DFT results

formula, symmetry, case, lab value, method, remark, result
MoNi₂Sr₃O₉, P6₃/mmc, -, -, PBE+U, -, a-axis length 5.545 angstrom; lattice constant c 14.01 angstrom
ordered Si₀.₅Ge₀.₅, P3m1, under an applied pressure of 3 GPa, -, Tersoff (force field), -, volume 20.6 Å³ per atom
GaMnCu₂Se₄, I4̄, -, -, GGA-PBE, -, total magnetic moment per atom 0.50 μB per atom
AlGa₂N₃, P3m1, ordered P3m1 structure with 17% unlike-atom pairs, "AlGa2N3 (alloy, P63mc): band gap = 4.09 eV (film, photoluminescence peak)", HSE03, -, calculated minimum direct band gap 3.644 eV
ordered W₀.₇₅Mo₀.₂₅O₃, I4mm, under uniaxial strain of +1.6% in the [001] direction, -, MS2, doubtful, harmonic mean of the directional hole effective masses 1.626 m0
CoAgSi2As2, R3m, -, -, GGA-PBEsol, -, electronic DOS in a window of about ±0.2 eV centered on the Fermi energy 0.446 states/eV per atom
HgCd₅Se₂Te₄, P3m1, -, -, GGA-PBE, -, volume 34.2 Å³ per atom
MoWV₂S₈, P6̄m2, -, -, HSE, -, maximum local spin moment 1.145 μB
wolframite-type nickel(II) tungstate, -, under uniaxial strain of -2.4% in the [100] direction, "unstrained NiWO4 (monoclinic wolframite, P2/c): band gap = 3.0 eV (powder, 300 K, optical absorption)", BLYP, -, calculated Eg 0.53 eV
Mo2S3Se, P3m1, +2.4% uniaxial strain along [11-20], -, PET-MAD-S 1.6+D3(BJ) (machine-learned potential), -, volume 18.8 Å³ per atom
Ge2SSe, P4/mmm, -, -, optB88-vdW, -, volume 22.2 Å³ per atom
Ni₃CuLi₃O₈, R3̄m, -, -, GGA-PBE, -, D_calc 4.669 g/cm3; average distance from each atom to its closest neighbor 1.966 angstrom; a-axis length 5.766 angstrom; lattice constant c 14.39 angstrom; mean bond length between the Cu site and its 6 nearest neighbours 1.990 angstrom
GaTiLa₂O₆, P4/mmm, under an applied pressure of 15 GPa, -, HSE, -, maximum local spin moment 0.430 μB
SnPtMgLi, F4̄3m, -, volume = 16.36 Å³/atom (diffraction), GGA-PBEsol, -, volume 16.5 Å³ per atom
PtHfSe₄, P2/m, under an applied pressure of 8 GPa, -, PBE+D3(BJ), doubtful, electronic DOS in a window of about ±0.2 eV centered on the Fermi energy 0.167 states/eV per atom
WTaC₂, P3m1, under uniaxial strain of -2.4% in the [11̄00] direction, -, GGA-PBE, -, electronic DOS in a window of about ±0.2 eV centered on the Fermi energy 0.634 states/eV per atom; average Fermi velocity 3.266 10⁵ m/s; uniaxial normal stress (compression negative) -2.022 GPa